First-principles data

r2SCAN meta-GGA run on rhombohedral BaSrZn2 [R3m, #160], neutral V_Zn center (site 2 of 2), cell size N_atoms = 28 finished: average outward movement of the atoms coordinating the defect site = 0.161 Å, largest host-atom relaxation distance = 0.163 Å
HISS+SOC run on monoclinic SeTe2Zn3 [Cc, #9] finished: calculated E_g = 2.2 eV
HISS run on CaIrO3-type GeMgO3, Mo_Ge center, 1 of 6 replaced finished: calculated maximum gap around the Fermi energy = 3.173 eV, calculated highest occupied to lowest unoccupied eigenvalue gap = 3.173 eV, total magnetization of the cell = 2 μB; vs measured: undoped GeMgO3 (Pbca): optical gap 5.68 eV (polycrystal, 295 K, diffuse reflectance)
DFT-LDA run on cubic AlIrPdZr [F-43m, #216], (110) surface plane, 9.0 Å thick film finished: calculated E_g = 0.0 eV
DFT-LDA run on hexagonal KS [P-62m, #189], P_S center (site 1 of 2), 1 of 18 replaced finished: calculated maximum gap around the Fermi energy = 0.603 eV, calculated highest occupied to lowest unoccupied eigenvalue gap = 0.000 eV
TM run on orthorhombic CuPt2 [Cmcm, #63], (001) surface plane, 9.7 Å thick film (remark: doubtful: it includes the strain energy of another functional's geometry) finished: γ_surf = 2.5 J/m^2
DFT (PBEsol) run on rhombohedral Cd2Mg2Se3Te [R3m, #160], (11-20) surface plane, 4.3 Å thick film finished: calculated min. direct gap = 2.443 eV
PBE0 run on monoclinic Ga5In3Sb9Ti [Cc, #9], widely separated impurity pair (remark: doubtful: it includes the strain energy of another functional's geometry) finished: binding energy E_b of the defect pair (negative for attraction) = -0.016 eV
r2SCAN meta-GGA run on orthorhombic CdHg2Se5Zn2 [Imm2, #44], (010) surface plane, 4.2 Å thick film finished: γ_surf = 0.2 J/m^2
r2SCANh run on monoclinic Br6Pb6SSe2 [C2/m, #12] (remark: doubtful: it includes the strain energy of another functional's geometry) finished: energy relative to the composition-weighted average of Pb2SeBr2 and Pb2SBr2 in their R-3m forms = 1.512 meV per atom
r2SCAN meta-GGA run on hexagonal HgRb6S4 [P63mc, #186], Br_S center (8-fold site), 1 of 16 replaced (remark: doubtful: the moment doesn't fit the electron count, so bands are partly filled on this k-mesh) finished: calculated maximum gap around the Fermi energy = 1.844 eV, calculated highest occupied to lowest unoccupied eigenvalue gap = 0.000 eV
r2SCAN+D3(BJ) run on monoclinic S8V5 [C2/m, #12], Mo_V center (site 2 of 3), 1 of 10 replaced (remark: doubtful: it includes the strain energy of another functional's geometry) finished: substitutional energy = 0.4 eV
DFT (PBEsol) run on Heusler AlCo2Ti [Fm-3m, #225], Ta_Co center, doped with 12.5% tantalum (remark: doubtful) finished: total magnetization of the cell = 2.792 μB
HSE06 hybrid DFT run on trigonal Mo3N5TaW [P3m1, #156], neutral V_N center (site 3 of 5), 40-atom supercell, referenced to the pure elements (remark: doubtful: it includes the strain energy of another functional's geometry) finished: formation enthalpy = 1.9 eV
HSE06 hybrid DFT run on monoclinic MoSSe7W3 [Pm, #6], As_Se center (site 6 of 7), 1 of 14 replaced finished: calculated maximum gap around the Fermi energy = 1.087 eV, calculated highest occupied to lowest unoccupied eigenvalue gap = 0.000 eV
r2SCAN meta-GGA run on tetragonal Fe6PdPt [P4/mmm, #123] (remark: doubtful: this method may have relaxed the cell to another structure than the given one) finished: electronic DOS in a window of about ±0.4 eV centered on the Fermi energy = 0.772 states/eV per atom, spin polarization around the Fermi energy = -69.05 %, maximum site-projected spin moment = 3.170 μB, orbital moment m_orb of the most strongly magnetic element = 0.053 μB, energy relative to the composition-weighted average of Fe3Pt and Fe3Pd in their Pm-3m forms = -8.649 meV per atom